Simulation summary

formula, space group, system, theory, remark, result, expt.
Fe2Si (iron silicide), "P-3m1, trigonal", spins alternating (11-20) planes, LDA, -, cell volume per atom 10.1 Å^3/atom, -
Li2Al2SeS3, Amm2, P1 order with 50% unlike pairs, HSE06, -, ΔH_f -1.23 eV atom⁻¹, -
C2H6N10S2, P-1, at 4.5 GPa, DD-PBE0, -, calculated E_gap 3.63 eV, -
Mn3ZnGe2 (manganese zinc germanide), "P6/mmm, hexagonal", on the lattice of Mn3SnGe2, HSE06, -, net spin moment 1.64 μ_B/atom, -
Cd6S5Te, "R3, rhombohedral", at 3 GPa, M06-SX, -, calculated E_gap 2.07 eV, -
Rb2LiCrI6, P-3m1, -, PBEsol, -, maximum site-projected spin moment 2.970 Bohr magnetons; magnetocrystalline anisotropy per atom (positive favours an easy axis over an easy plane) 0.007 meV atom⁻¹; magnetocrystalline anisotropy constant K (K > 0 for an easy axis) 0.031 MJ/m³; orbital moment m_orb of the most strongly magnetic element 0.081 Bohr magnetons, -
L12 Ni3Sn, Pm-3m, -1% biaxial strain in the (001) plane, OFR2, -, ⟨v_F⟩ 1.514 10⁵ m/s; ΔE vs. the undeformed cell 2.106 meV atom⁻¹; mean biaxial stress (tension positive) -2.953 GPa, -
rock-salt CeN, -, -1% biaxial strain in the (111) plane, PBEsol, -, cell volume per atom 15.4 Å^3/atom, unstrained CeN (Fm-3m): volume = 15.73 Å³/atom (diffraction)
AgCdAlTe3 (silver cadmium aluminum telluride), "Cm, monoclinic", +0.8% biaxial strain in the (001) plane, HSE06, -, calculated minimum vertical band gap 1.276 eV; ΔE vs. the undeformed cell 0.736 meV atom⁻¹; mean biaxial stress (tension positive) 0.458 GPa, -
Au-Ag-Cd compound Au4Ag2Cd3, "C2/m, monoclinic", -, optB88-vdW, -, cell volume per atom 19.3 Å^3/atom, -
Mg-Hf-Pb compound Mg2HfPb, "P4/mmm, tetragonal", +2.25% shear strain between [100] and [001], WC, -, electronic density of states near the Fermi level (within about 0.2 eV) 0.465 states/eV per atom; ⟨v_F⟩ 5.907 10⁵ m/s, -
In2Te3, Fmm2, -, LDA, doubtful: it includes the strain energy of another functional's geometry, ΔH_f -0.21 eV atom⁻¹, "In2Te3 (F-43m): formation enthalpy = -47 kcal/mol, or -0.408 eV/atom (298 K)"
Hg4CdSe2Te3, "C2/m, monoclinic", at 1.5 GPa, r2SCAN, -, length of lattice vector a 13.86 Å; length of lattice vector b 4.138 Å; lattice parameter c 10.27 Å; calculated density 9.299 g/cm³; mean nearest-neighbor separation 2.883 Å; shortest bond length from Cd to its first coordination sphere 2.902 Å, -
NOCl, "Pnma, orthorhombic", -, HSE06+D3(BJ), -, calculated minimum vertical band gap 2.938 eV, -
WMo3N4, C2/m, +1% uniaxial strain along [001], PBEsol, -, cell volume per atom 9.9 Å^3/atom, -
Sc3Al, P4/mmm, on the lattice of Pu3Al, optB86b-vdW+U+SOC, -, electronic density of states near the Fermi level (within about 0.4 eV) 1.449 states/eV per atom, -
Sn3Ge3Si2, "R3m, rhombohedral", -, revTPSS, -, electronic density of states near the Fermi level (within about 0.2 eV) 0.157 states/eV per atom, -
InTe2 (indium telluride), "P-3m1, trigonal", -1% biaxial strain in the (10-10) plane, PBEsol, -, cell volume per atom 29.1 Å^3/atom, -
Cd-Au compound Cd6Au, "R-3, rhombohedral", -, PBEsol, -, calculated E_gap 0.00 eV, -
Sn4ZrS10, P-3m1, -, PBE0-1/3, -, calculated E_gap 3.03 eV, -
Fe-Rh-Ni compound FeRhNi4, "Amm2, orthorhombic", +1% biaxial strain in the (001) plane, PBEsol, -, length of lattice vector a 4.113 Å; length of lattice vector b 7.622 Å; lattice parameter c 4.321 Å; calculated density 9.648 g/cm³; mean nearest-neighbor separation 2.483 Å; shortest bond length from Fe to its first coordination sphere 2.478 Å, -
C8H12O4, "P-1, triclinic", at 6 GPa, TASK, doubtful, hole conductivity effective mass (directional harmonic mean) 1.975 mₑ, -
Ba-Ir-Cu-Ga compound Ba2IrCuGa4, "Amm2, orthorhombic", -, PET-MAD-S 1.6 (machine-learned potential), -, ΔH_f -0.52 eV atom⁻¹, -
CdI2-type NiO2, -, started as C2/m, RPA@r2SCAN, -, ΔH_f -0.72 eV atom⁻¹, -
SrNi3B (strontium nickel boride), "Imma, orthorhombic", -, HISS, -, calculated E_gap 0.00 eV, -
Fe-Ni-Pt compound FeNiPt2, "P-1, triclinic", -, EAM (force field), -, G_Hill 52.88 GPa; VRH-averaged elastic modulus E 146.4 GPa; isotropic Poisson ratio (VRH) 0.384; longitudinal sound velocity v_l (polycrystalline) 4.122 km/s; shear sound speed (polycrystalline) 1.787 km/s; elastic Debye temperature θ_D 257.9 K, -
CsCl-type PbS, -, at 3 GPa, PBEsol, -, electronic density of states near the Fermi level (within about 0.2 eV) 0.367 states/eV per atom; ⟨v_F⟩ 5.574 10⁵ m/s, -
RbPtO6I, P-31c, -, PBEsol, -, total energy with respect to the P312-ordered phase 0.002 meV atom⁻¹, -
W2Fe3Si (tungsten iron silicide), "P63/mmc, hexagonal", spins parallel, rMS-RPBEl, -, maximum site-projected spin moment 1.669 Bohr magnetons, -
Zr3Fe2Cu, P4/mmm, -, PBEsol+DMFT, -, maximum long-time d-shell magnetic moment in the paramagnetic phase 0.349 Bohr magnetons; instantaneous d-shell moment (maximum over sites) 1.718 Bohr magnetons; ratio of the quasiparticle effective mass to the band mass 1.283, -
CdHgZn2Te4, Cm, +0.5% biaxial strain in the (001) plane, PBEsol, -, calculated E_gap 0.31 eV, -
Ca2Ni6SnC (calcium nickel tin carbide), "R-3m, rhombohedral", -1.2% biaxial strain in the (0001) plane, r2SCAN, -, length of lattice vector a 5.281 Å; lattice parameter c 18.40 Å; calculated density 6.311 g/cm³; mean nearest-neighbor separation 2.136 Å; shortest bond length from C to its first coordination sphere 1.874 Å; largest C–ligand distance in the first coordination shell 1.874 Å, -